Computed values

Crystal, Symmetry, System, Method, Remark, Result, experimental value
KCl2, "Fm-3m, cubic", -, r²SCAN, doubtful: it includes the strain energy of another functional's geometry, structural energy difference relative to the C2/m form 379.9 meV atom⁻¹, -
Cd3HgSSe3, "P3m1, trigonal", -, GGA-PBEsol, -, C44 12.52 GPa; isotropic Poisson ratio (VRH) 0.374; longitudinal sound speed in the polycrystalline material 3.471 km s⁻¹; polycrystalline shear wave velocity 1.557 km s⁻¹; θD from elastic constants 173.1 K, -
tetragonal SrRuO3, "I4/mcm, tetragonal", -, GGA-PBEsol, -, "near-Fermi-level density of states (DOS, window half-width ≈ 0.2 eV) 0.535 states/eV per atom; degree of spin polarisation around EF -21.09 %; maximum site-projected spin moment 0.863 Bohr magnetons", "SrRuO3 (Pnma): ordered moment = 1.4 μB (for Ru, neutron powder diffraction)"
KAlSe2, I4/mcm, -1.2% biaxial strain in the (001) plane, revTPSS, -, "median optical transition energy 6.143 eV; energy relative to the unstrained structure 1.333 meV atom⁻¹; average in-plane normal stress (+ tensile, − compressive) -0.680 GPa", -
Hg4ZnS4Se, "R3m, rhombohedral", -, SevenNet-0 (machine-learned potential), -, polycrystalline shear modulus in the Voigt-Reuss-Hill approximation 12.41 GPa; Young's modulus (Voigt–Reuss–Hill average) 34.27 GPa; C11 67.12 GPa; C12 39.39 GPa; C13 34.16 GPa; C33 81.42 GPa, -
Sr2Cu3O5, Cmmm, -, r²SCAN, -, average volume per atom 13 Å³/atom, -
Cd2Hg2STe3, "P3m1, trigonal", -, PBE0-1/3+SOC, -, theoretical VBM–CBM gap 1.1 eV, -
Y2Pt4MgGa, "P-3m1, trigonal", -, r²SCAN, -, mass per unit volume 11.50 g/cm3; average nearest-neighbor distance 2.723 angstrom; unit cell dimension a 4.390 angstrom; lattice parameter c 9.104 angstrom; mean Mg-site bond distance (CN = 6) 2.666 angstrom, -
NiAuSb4, "P4/mmm, tetragonal", -, r²SCAN, -, optical reflectivity at a wavelength of 589 nm 71.87 %; 589 nm refractive index 2.091; 193 nm refractive index 0.963; optical extinction coefficient at a wavelength of 193 nm 2.194, -
VNbTaO6, "P4_2nm, tetragonal", (001)-layered antiferromagnetic order, optPBE-vdW, -, "near-Fermi-level density of states (DOS, window half-width ≈ 0.4 eV) 0.365 states/eV per atom; maximum site-projected spin moment 2.198 Bohr magnetons", -
ZrRuMnAl, F-43m, -, r2SCAN+SOC, -, net magnetization 0.9 μB/atom, -
Au2InGa2, P63/mmc, +2% uniaxial strain along [0001], LAK, -, "near-Fermi-level density of states (DOS, window half-width ≈ 0.2 eV) 0.292 states/eV per atom", -
thortveitite-type Sc2Ge2O7, -, external pressure of 6 GPa, GGA-PBEsol, -, median optical transition energy 8.776 eV, -
AlB2, "P6/mmm, hexagonal", [1-100] axis strained uniaxially by -2%, GW (G0W0@PBEsol), -, "near-Fermi-level density of states (DOS, window half-width ≈ 0.2 eV) 0.118 states/eV per atom", -
Rb3K2LiP2, "R-3m, rhombohedral", -, GGA-PBEsol, -, theoretical min. direct gap 1.037 eV, -
BiN9, "R-3, rhombohedral", -, HSE06+D3, -, average volume per atom 15 Å³/atom, -
CrNi2Ga, "P4/mmm, tetragonal", -, HISS, -, theoretical VBM–CBM gap 0.0 eV, -
Cs2AgCoCl6, "P-3m1, trigonal", -, TASK, doubtful, harmonic average of the effective mass of holes over crystal directions 4.172 m_0, -
Hg2Be3Se5, R3m, -, SevenNet-0 (machine-learned potential), -, compression modulus 59 GPa, -
SiO2, "P6_222, hexagonal", [0001] axis strained uniaxially by -2.4%, M05-2X, -, theoretical min. direct gap 11.03 eV, "unstrained SiO2 (P42/mnm): optical gap = 8.75 eV (single crystal, 290 K, optical absorption threshold)"
MgTi2O4, Fd-3m, -3.6% biaxial strain in the (111) plane, r²SCAN, -, "near-Fermi-level density of states (DOS, window half-width ≈ 0.4 eV) 0.576 states/eV per atom; energy relative to the unstrained structure 25.02 meV atom⁻¹; average in-plane normal stress (+ tensile, − compressive) -10.12 GPa", -
AgGaSe2, "P4_2/m, tetragonal", -, r2SCAN0, -, theoretical min. direct gap 4.435 eV, AgGaSe2 (I-42d): band gap = 1.83 eV
LaGaN2, "P3_121, trigonal", "-3.6% strain along the [0001] axis, no transverse cell relaxation", MACE-MPA-0 (machine-learned potential), -, energy relative to the unstrained structure 11.57 meV atom⁻¹; longitudinal stress in uniaxial tension (+) or compression (−) -6.887 GPa, -
beta-MoB, Cmcm, +1.6% uniaxial strain along [010], r²SCAN, -, energy relative to the unstrained structure 3.370 meV atom⁻¹; longitudinal stress in uniaxial tension (+) or compression (−) 6.284 GPa, -